DFT results

Task: estimate the WC result for cubic BaF2 in Fm-3m.
Answer: calculated min. direct gap 6.970 eV
As measured, it has a smallest direct gap of 11.0 eV (far-UV reflectance).